Calculated properties

| Crystal | Symmetry | Method | Calculated band gap Eg [eV] | measured |
|---|---|---|---|---|
| NaZnScSe3 | Pnma, #62 | DFT-HSE06 | 2.49 | - |
| ThFeAsN | P4/nmm | DFT-HSE06 | 1.02 | - |
| KSbS2 | P21/c, #14 | DFT-HSE06 | 2.30 | KSbS2 (C2/c): band gap 1.67 eV (polycrystal, 300 K, database entry flagged as not calculated) |
| MnGe3Te4 | Pm, #6 | DFT-HSE06 | 0.67 | - |